DFT results

* HfS₄Sn in P3̄m1, ε_biax = +2.4% in the (0001) plane: PBE+D3(BJ) lattice constant a 3.724 Å, lattice constant c 11.43 Å, density 5.147 g/cm³, mean distance to the nearest neighbour 2.582 Å, shortest distance from Sn to its first shell of neighbours 2.598 Å, longest distance from Sn to its first shell of neighbours 2.598 Å
* Sr2HfZrO6 in C2/m: optB88-vdW (remark: doubtful: it includes the strain energy of another functional's geometry) energy relative to the Pmna structure -0.490 meV/atom
* rutile magnesium fluoride in P4₂/mnm: GW (G0W0@PBE) calculated band gap 11.12 eV; vs measured: band gap = 12.0 eV
* 8H-SiC in P63mc: DFT-PBE volume 10.5 Å³/atom; vs measured: volume = 10.34 Å³/atom (8-layer polytype, diffraction)